DFT results

formula, symmetry, case, functional, remark, result, expt.
WSTe, -, "2D sheet, parallel bilayer, S-on-Te stacking", DFT-LDA, doubtful: the gap is so narrow that the bands may be crossed or inverted, calculated band gap 0.05 eV, -
CaCoO2, P4/mmm, -, BLYP, -, net moment 0.52 μB/atom, -
Th2P2SeS, "P4mm, tetragonal", periodic 1/1 multilayer, MACE-MPA-0 (machine-learned potential), -, energy of formation -1.49 eV/atom, -
Pt3Se4Te2, -, "2D sheet, parallel bilayer, Se-on-Te stacking", PBE+D3(BJ), doubtful, work function 5.18 eV, -
B4 MgSe, -, -, PBE0, -, calculated band gap 4.31 eV, "MgSe (zinc blende, F-43m): band gap = 4.05 eV (300 K)"
BiSbTe3, -, "2D sheet, parallel-stacked bilayer, Te on top of Te", PBE+D3(BJ), -, binding energy of the two layers 0.236 J/m², -
PtSe2, -, 2D sheet, PBE+D3(BJ), -, energy of formation -0.21 eV/atom, -
WSeTe, -, "2D sheet, two monolayers stacked with a 180° twist, tellurium above selenium", SCAN, doubtful, ionization energy 5.46 eV, -
In2PAs, "P-4m2, tetragonal", -, r²SCAN, -, calculated band gap 0.58 eV, -
MnNiSeTe, P3m1, -, AM05, -, volume 17.5 Å³/atom, -
SnGe3Te2Se2, "R3m, rhombohedral", periodic 2/2 multilayer, PET-OMat-S (machine-learned potential), -, bulk modulus 31 GPa, -
Co2Pt3Ni3, "Pmmm, orthorhombic", -, GGA-PBEsol, -, volume 12.3 Å³/atom, -
Ga2AlBP4, "Pm, monoclinic", -, RPBE, -, energy of formation -0.30 eV/atom, -
Sn2GeSiO8, "Cmmm, orthorhombic", -, GGA-PBEsol, -, energy of formation -1.95 eV/atom, -
MnCrN2F2, "Cmmm, orthorhombic", periodic 1/1 multilayer, GGA-PBEsol, -, density of states within about 0.4 eV of the Fermi level 0.359 states/eV per atom; spin polarisation near the Fermi level 90.20 %; largest spin moment on one atom 2.660 μB, -
ZrN, "P6_3/mmc, hexagonal", -, GGA-PBEsol, -, volume 11.7 Å³/atom, ZrN (Fm-3m): volume = 11.99 Å³/atom (diffraction)
vacancy-ordered double perovskite Cs2SnCl6, "Fm-3m, cubic", -, DFT-LDA, doubtful: it includes the strain energy of another functional's geometry, energy of formation -1.74 eV/atom, -
B2CTe, -, "2D sheet, two monolayers stacked with a 180° twist, boron above tellurium", rev-vdW-DF2, -, calculated band gap 0.00 eV, -
ZrSSe, -, "2D sheet, two monolayers stacked with a 180° twist, selenium above zirconium", HSE, doubtful, ionization energy 6.18 eV, -
Fe2MnNiB4, "Pm, monoclinic", periodic 1/1 multilayer, SevenNet-0 (machine-learned potential), -, volume 8.1 Å³/atom, -
MoGeSi, "Cmmm, orthorhombic", -, GGA-PBEsol, -, density of states within about 0.4 eV of the Fermi level 0.191 states/eV per atom, -
MoSe2, -, "2D sheet, two stacked monolayers, same orientation, selenium over hollow sites", GGA-PBE, doubtful, ionization energy 5.12 eV, -
Bi2S3, -, 2D sheet, PBE+D3, -, electron affinity 5.43 eV, -
CuGaSeS, "P-4, tetragonal", periodic 2/2 multilayer, GGA-PBEsol, doubtful: the gap is so narrow that the bands may be inverted, mean electron mass 0.05 m_e, -